{"formula": "Hf3Ti2Nb5O15N5", "sg": "P21", "xc": "HSE06", "calculated smallest valence-to-conduction band separation at the same k-point [eV]": 3.67, "calculated fundamental gap including spin–orbit effects [eV]": 3.63, "volumetric mass density [g/cc]": 7.24, "E_compound − E_competing phases [meV atom⁻¹]": 71}
{"formula": "orthorhombic lanthanum gallate", "sg": "Pnma", "xc": "HSE06", "calculated smallest valence-to-conduction band separation at the same k-point [eV]": 5.51, "experiment": "band gap = 4.4 eV (orthorhombic perovskite)"}
{"formula": "CsSiCl₃", "sg": "R3m", "xc": "HSE06", "calculated smallest valence-to-conduction band separation at the same k-point [eV]": 3.23}
{"formula": "nitryl fluoride", "sg": "Cmc2₁", "xc": "HSE06", "calculated smallest valence-to-conduction band separation at the same k-point [eV]": 6.64}
{"formula": "TlAlSe₂", "sg": "I4/mcm", "xc": "HSE06", "calculated smallest valence-to-conduction band separation at the same k-point [eV]": 1.03, "calculated fundamental gap including spin–orbit effects [eV]": 0.79}
{"formula": "BST50", "sg": "P4/mmm", "xc": "HSE06", "calculated smallest valence-to-conduction band separation at the same k-point [eV]": 3.50, "experiment": "BaSrTi2O6 (alloy, Pm-3m): smallest direct gap = 3.96 eV (film, optical transmittance)"}
{"formula": "Ge₂ON₂", "sg": "P6̄2m", "xc": "HSE06", "calculated smallest valence-to-conduction band separation at the same k-point [eV]": 4.41}
{"formula": "TlCu₂SbS₄", "sg": "P3₁21", "xc": "HSE06", "calculated smallest valence-to-conduction band separation at the same k-point [eV]": 1.66, "calculated fundamental gap including spin–orbit effects [eV]": 1.62, "volumetric mass density [g/cc]": 5.19, "E_compound − E_competing phases [meV atom⁻¹]": 42}
{"formula": "phosphorus", "sg": "I2₁3", "xc": "r2SCAN", "calculated smallest valence-to-conduction band separation at the same k-point [eV]": 1.98, "experiment": "P (black phosphorus, Cmce): band gap = 0.31 eV (single crystal, direct, bulk)"}
{"formula": "Co₂RhS₄", "sg": "Imma", "xc": "HSE06", "calculated smallest valence-to-conduction band separation at the same k-point [eV]": 1.51}
{"formula": "GeSi", "sg": "P6₃mc", "xc": "HSE06", "calculated smallest valence-to-conduction band separation at the same k-point [eV]": 1.29, "calculated fundamental gap including spin–orbit effects [eV]": 1.00, "volumetric mass density [g/cc]": 3.91, "E_compound − E_competing phases [meV atom⁻¹]": 24, "experiment": "Si0.5Ge0.5 (alloy, amorphous): optical gap = 1.43 eV (film, hydrogenated a-Si,Ge:H, about 50 at.% Ge, magnetron sputtered, Tauc plot)"}
{"formula": "NaTi₂Cl₉", "sg": "P6₃/m", "xc": "r²SCAN+U+rVV10", "calculated smallest valence-to-conduction band separation at the same k-point [eV]": 2.60}
{"formula": "calcium zirconate", "sg": "R3̄", "xc": "HSE06", "calculated smallest valence-to-conduction band separation at the same k-point [eV]": 6.56, "calculated fundamental gap including spin–orbit effects [eV]": 6.52}
{"formula": "1T'''-molybdenum disulfide", "xc": "HSE06", "calculated smallest valence-to-conduction band separation at the same k-point [eV]": 1.00}
{"formula": "GaAlN₂", "sg": "Pna2₁", "xc": "HSE06", "calculated smallest valence-to-conduction band separation at the same k-point [eV]": 4.44}
{"formula": "Sr3SnS4", "sg": "R3m", "xc": "HSE06", "calculated smallest valence-to-conduction band separation at the same k-point [eV]": 1.59}
{"formula": "In₂Al₃BiSb₄", "sg": "R3m", "xc": "HSE06+D3", "calculated smallest valence-to-conduction band separation at the same k-point [eV]": 1.07, "volumetric mass density [g/cc]": 5.46, "E_compound − E_competing phases [meV atom⁻¹]": 43}
{"formula": "BaSr₃Ti₂Ge₂O₁₂", "sg": "P4/mmm", "xc": "HSE06", "calculated smallest valence-to-conduction band separation at the same k-point [eV]": 3.39, "calculated fundamental gap including spin–orbit effects [eV]": 3.00}
{"formula": "Nd₂LuGa₅O₁₂", "sg": "I4₁/acd", "xc": "HSE06", "remark": "4f levels left out", "calculated smallest valence-to-conduction band separation at the same k-point [eV]": 5.03}
{"formula": "ZnSn(BO₃)₂", "sg": "R3̄", "xc": "HSE06", "calculated smallest valence-to-conduction band separation at the same k-point [eV]": 5.58, "volumetric mass density [g/cc]": 5.18, "E_compound − E_competing phases [meV atom⁻¹]": 32}
{"formula": "ZnSb2O4", "sg": "P42/mbc", "xc": "HSE06", "calculated smallest valence-to-conduction band separation at the same k-point [eV]": 3.56}
{"formula": "Cs₄BeSb₂", "sg": "R3̄m", "xc": "HSE06", "calculated smallest valence-to-conduction band separation at the same k-point [eV]": 1.92, "calculated fundamental gap including spin–orbit effects [eV]": 1.68}
{"formula": "LiCaN", "sg": "Pnma", "xc": "HSE06", "calculated smallest valence-to-conduction band separation at the same k-point [eV]": 2.42}
{"formula": "Ca₃GeTe₄", "sg": "R3m", "xc": "HSE06", "calculated smallest valence-to-conduction band separation at the same k-point [eV]": 1.49}
{"formula": "BeBPS", "sg": "Pmn2₁", "xc": "HSE06", "calculated smallest valence-to-conduction band separation at the same k-point [eV]": 3.02, "volumetric mass density [g/cc]": 2.66, "E_compound − E_competing phases [meV atom⁻¹]": 175}
{"formula": "SrLaNb2O3N3", "sg": "P1", "xc": "HSE06", "calculated smallest valence-to-conduction band separation at the same k-point [eV]": 2.92, "calculated fundamental gap including spin–orbit effects [eV]": 2.81, "volumetric mass density [g/cc]": 6.29, "E_compound − E_competing phases [meV atom⁻¹]": 17}
{"formula": "chalcopyrite-type copper iron selenide", "xc": "HSE06", "calculated smallest valence-to-conduction band separation at the same k-point [eV]": 1.52}
{"formula": "vanadium dioxide", "sg": "C2/m", "xc": "r2SCAN", "calculated smallest valence-to-conduction band separation at the same k-point [eV]": 0.31}
{"formula": "Tm₁₀Zr₄O₂₃", "sg": "Amm2", "xc": "r²SCAN0", "remark": "4f levels left out", "calculated smallest valence-to-conduction band separation at the same k-point [eV]": 6.44}
{"formula": "Li₂BaNb₄O₈", "sg": "P2₁/m", "xc": "HSE06", "calculated smallest valence-to-conduction band separation at the same k-point [eV]": 1.66, "calculated fundamental gap including spin–orbit effects [eV]": 1.60}
{"formula": "CsAgIn2Te4", "sg": "P3121", "xc": "HSE06", "calculated smallest valence-to-conduction band separation at the same k-point [eV]": 1.05, "calculated fundamental gap including spin–orbit effects [eV]": 0.82}
{"formula": "Ba₂CaSb₂", "sg": "I4̄2d", "xc": "HSE06", "calculated smallest valence-to-conduction band separation at the same k-point [eV]": 0.74}